formula & symmetry & functional & remark & formation energy [eV/atom] & expt. \\
\hline
SnPbSi & P3m1 & PBEsol & - & 0.25 & - \\
ordered CsBr0.5I0.5 & P4/mmm & PBE & - & -1.73 & - \\
Zr4MnAs & P4/mcc & PBE & - & -0.44 & - \\
ordered AlP0.8As0.2 & I-4 & PBEsol & - & -0.54 & - \\
Li4BN2Cl & P4/mmm & PET-OMAD-S (machine-learned potential) & - & -0.90 & - \\
VPtTe4 & P-3m1 & PBEsol & - & -0.33 & - \\
CoRhNiAl3 & P3m1 & SevenNet-0 (machine-learned potential) & - & -0.79 & - \\
SnSi2C3 & P63mc & LDA & doubtful: it includes the strain energy of another functional's geometry & 0.23 & - \\
CrFeCo2P2 & P-62m & PET-OMat-S (machine-learned potential) & - & -0.55 & - \\
Ni2Ge (dinickel germanide) & P63/mmc & PBE & - & -0.26 & Ni2Ge (Pnma): formation enthalpy -26.3 kcal/mol (298 K) \\
Cr3SnO8 & C2/m & LDA & - & -2.13 & - \\
wurtzite zinc telluride & - & AM05 & - & -0.41 & ZnTe (F-43m): formation enthalpy -28.5 kcal/mol (298 K) \\
VTaSi2 & Pmmm & PBE & - & -0.25 & - \\
InNbO4 & I-4m2 & PBE & - & -2.12 & - \\
SrCl2 (strontium chloride) & I41/amd & PBE & doubtful: it includes the strain energy of another functional's geometry & -2.51 & SrCl2 (Fm-3m): formation enthalpy -828.4 kJ/mol (298 K) \\
LaCuOTe (lanthanum copper oxytelluride) & P4/nmm & MACE-MPA-0 (machine-learned potential) & - & -1.97 & - \\
Sc2GaN3 & I4/mmm & LDA & - & -1.61 & - \\
Mn3Ni & Pm-3m & SCAN & doubtful: it includes the strain energy of another functional's geometry & 0.30 & - \\
Fe3NiO4 & Pmmm & LDA & doubtful: it includes the strain energy of another functional's geometry & -1.04 & - \\
BiTe (bismuth monotelluride) & Fm-3m & PBE+D3(BJ) & - & -0.08 & BiTe (P-3m1): formation enthalpy -34 kJ/mol (298 K, EMF of concentration cells) \\
PbSi4Ge5 & I-4m2 & PET-OMAD-S (machine-learned potential) & - & 0.10 & - \\
B82 Ni2In & - & revPBE & - & 0.03 & - \\
orthorhombic tungsten semicarbide & - & PET-OMat-S (machine-learned potential) & - & -0.04 & W2C (hexagonal): formation enthalpy -26.4 kJ/mol, or -0.0912 eV/atom (298 K) \\
CsLiCdF4 & P4/mmm & rVV10 & - & -2.44 & - \\